First-principles data

## CdZrO3 (R3c), +3% uniaxial strain along [1-100]
GGA-PBE results
theoretical smallest direct gap: 2.556 eV

## Mo₄SSe₅Te₂ (No. 6)
GGA-PBE results
theoretical smallest direct gap: 0.998 eV

## BaSrOSe (No. 123), P = 6 GPa
GW (G₀W₀@PBE) results
theoretical smallest direct gap: 2.541 eV

## GaAl2N3 (Cm), Cm order with 39% unlike pairs
HSE06@PBE results
theoretical smallest direct gap: 4.614 eV
experimental value: GaAl2N3 (alloy, P63mc): band gap = 4.87 eV (film, optical transmittance and reflectance)

## AlN
revPBE results
theoretical smallest direct gap: 4.095 eV
experimental value: band gap = 6.2 eV (adamantine, 300 K)

## B12PbSn (P4/mmm), at 6 GPa
HSE06@PBE results
theoretical smallest direct gap: 1.406 eV

## MgZnO₂ (No. 8), biaxially strained by +1.5% in the (001) plane, cell otherwise fixed
HSE06@PBE results
theoretical smallest direct gap: 3.584 eV
experimental value: MgZnO2 (alloy, P63mc): band gap = 4.5 eV (film)

## In₂Cd₃SnO₈ (No. 8)
HSE06 results
theoretical smallest direct gap: 1.735 eV

## NaCl, P = 2 GPa
GW (G₀W₀@PBE) results
theoretical smallest direct gap: 8.406 eV
experimental value: NaCl (Fm-3m) at ambient pressure: band gap = 8.5 eV

## GaTe, ultrathin sheet, uniaxial strain εyy = +2%, y in-plane and ⊥ shortest lattice vector
HSE06@PBE results
theoretical smallest direct gap: 2.213 eV

## Al₂PSb (No. 160), +1.2% [11̄00]/[112̄0] shear strain
HSE06@PBE results
theoretical smallest direct gap: 0.914 eV

## cubic BP, -2% [110] uniaxial strain
GW (G₀W₀@PBEsol) results
theoretical smallest direct gap: 3.961 eV
experimental value: BP (F-43m): smallest direct gap = 4.25 eV (film, photo- and electroreflectance)

## Ba₂ZrSnO₆ (No. 123), (110) plane strained biaxially by +2.4%
HSE06@PBE results
theoretical smallest direct gap: 5.042 eV
experimental value: unstrained BaZr0.5Sn0.5O3 (alloy, Pm-3m): band gap = 4.2 eV (UV-vis diffuse reflectance at room temperature)

## Sr₃HfTi₂O₉ (No. 123)
HSE06 results
theoretical smallest direct gap: 3.562 eV

## Pb2ZrTiO6 (P4/mmm), on the lattice of Ba2ZrTiO6
GGA-PBEsol results
theoretical smallest direct gap: 2.193 eV

## Hf2Ti2S4TeSe3, sheet
HSE06 results
theoretical smallest direct gap: 0.598 eV

## H₄NF phase I, (0001) plane strained biaxially by +0.5%
HSE06@PBE results
theoretical smallest direct gap: 8.491 eV

## Ba2ScTaO6 (Pmm2), +3% uniaxial strain along [100], other dimensions held
B3LYP results
theoretical smallest direct gap: 3.168 eV
experimental value: unstrained Ba2ScTaO6 (Fm-3m): band gap = 4.66 eV (powder, diffuse reflectance)

## YGe2TaO6 (Fm-3m), on the lattice of ScGe2TaO6
GGA-PBE results
theoretical smallest direct gap: 1.571 eV

## cubic perovskite BaZrO₃, optimized at 8 GPa from an initial P4mm cell
HSE06@PBE results
theoretical smallest direct gap: 5.344 eV
experimental value: BaZrO3 (cubic perovskite, Pm-3m) at ambient pressure: smallest direct gap = 4.86 eV (UV-visible transmittance)

## Janus SnSSe (No. 156)
r²SCAN+rVV10 results
theoretical smallest direct gap: 1.766 eV

## wurtzite ZnS (No. 186), (0001) plane strained biaxially by +1%
PBE0@PBE results
theoretical smallest direct gap: 4.089 eV
experimental value: unstrained ZnS (2H, P63mc): band gap = 3.91 eV (2 K, gap at Gamma)

## 2H-MoTe2 (P63/mmc), +3.6% uniaxial strain along [1-100]
GW (G₀W₀@PBE) results
theoretical smallest direct gap: 1.121 eV
experimental value: unstrained MoTe2 (P63/mmc): smallest direct gap = 1.03 eV (room-temperature photoluminescence)

## Si₃H, ultrathin sheet, under an in-plane biaxial strain of +1%
BLYP results
theoretical smallest direct gap: 1.214 eV

## cubic SrZrO3 (Pm-3m), at 1.5 GPa
r²SCAN results
theoretical smallest direct gap: 4.247 eV

## RbAgO (No. 139), starting from the I4̄m2 structure
HSE06@PBE results
theoretical smallest direct gap: 2.980 eV

## GaS (No. 187), (0001) plane strained biaxially by +3%
GW (G₀W₀@PBE) results
theoretical smallest direct gap: 1.888 eV
experimental value: unstrained GaS (P63/mmc): smallest direct gap = 2.83 eV (single crystal, 298 K, E0 reflection peak at zone centre, possibly excitonic, same for both polarizations)

## NaMgAs (No. 129), (001) plane strained biaxially by -1.5%
PBE0 results
theoretical smallest direct gap: 2.492 eV

## Ba₂CaSn₃O₉ (No. 65)
LDA results
theoretical smallest direct gap: 1.029 eV

## AgAuO (Cmme)
PBE0@PBE results
theoretical smallest direct gap: 2.369 eV

## InGaAl₂O₆ (No. 146)
TPSS results
theoretical smallest direct gap: 3.216 eV

## ZrO2 (P42/nmc)
GGA-PBE results
theoretical smallest direct gap: 4.115 eV
experimental value: ZrO2 (tetragonal, P42/nmc): smallest direct gap = 5.87 eV (film, nanostructure, 5 nm layers in Al2O3 nanolaminate, Al2O3 absorption subtracted, optical transmission and reflection)